| Formula | Symmetry | Functional | Result | expt. |
|---|---|---|---|---|
| Ti2AlN | P63/mmc | r²SCAN | rigidity modulus 130 GPa; elastic modulus 310 GPa | shear modulus 112 GPa (ultrasonic pulse echo), Young's modulus 286 GPa (MAX phase, hexagonal) |
| YPd$_3$(100) (Pm$\bar{3}$m)/ZnAl$_2$Se$_4$(001) (I$\bar{4}$) junction | - | r2SCAN+rVV10 | smallest cross-interface atomic separation 2.38 Å; interface dipole Δ -0.591 eV | - |
| Hf3Si2 | P4/mbm | r²SCAN | formation energy per atom -0.84 eV per atom | - |
| P21 HfZrO4(10-2) [ferroelectric hafnia (210)] on Pna21 MgGeN2(010) | - | r2SCAN+rVV10 | work of separation W$_{sep}$ 1.92 J m⁻²; smallest cross-interface atomic separation 1.88 Å; interface dipole Δ -0.669 eV | - |
| CaZnF$_4$(112) (I4$_1$/a) covered by PbCl$_2$(001) (Pnma) | - | r2SCAN+rVV10 with HSE06 band edges | barrier height for holes going from PbCl$_2$ to CaZnF$_4$ 2.93 eV; barrier height for electrons going from CaZnF$_4$ to PbCl$_2$ -0.640 eV | - |
| GdTaO$_4$(010) (P2/c)/Si(110) (Fd$\bar{3}$m) junction, coincidence cell 2 | - | r2SCAN+rVV10 | work of separation W$_{sep}$ 1.10 J m⁻²; smallest cross-interface atomic separation 1.73 Å; interface dipole Δ -1.50 eV | - |
| SnSe$_2$(0001) (P$\bar{3}$m1)/BaTiO$_3$(100) (Amm2) junction | - | r2SCAN+rVV10 | work of separation W$_{sep}$ 0.436 J m⁻²; smallest cross-interface atomic separation 3.36 Å | - |
| Fm-3m CrN(100) on F-43m InP(100) | - | r2SCAN+rVV10 with HSE06 band edges | barrier height for holes going from CrN to InP -0.0421 eV; barrier height for electrons going from InP to CrN 0.194 eV | - |